Computed values

* SnGeC₆ (P6₃mc): PBEsol cell volume per atom 23 Å3/atom
* Mg2ZnN2 (Ibca): r2SCAN cell volume per atom 12 Å3/atom
* La₂LiSbS₅ (Pnma): r2SCAN cell volume per atom 22 Å3/atom
* CuZr₂Sb₃ (P2₁/m): r2SCAN cell volume per atom 23 Å3/atom [experiment: CuZr2Sb3 (P-4m2): volume = 22.51 Å³/atom (diffraction)]
* Ir₂MnO₄ (Fd3̄m): r²SCAN+U cell volume per atom 12 Å3/atom
* TiBiSe₂ (R3̄m): r²SCAN+rVV10 cell volume per atom 24 Å3/atom
* Mo₃IrLiO₈ (P6₃mc): r²SCAN+U cell volume per atom 11 Å3/atom
* H12B3P2N (Amm2): r²SCAN+rVV10 cell volume per atom 9 Å3/atom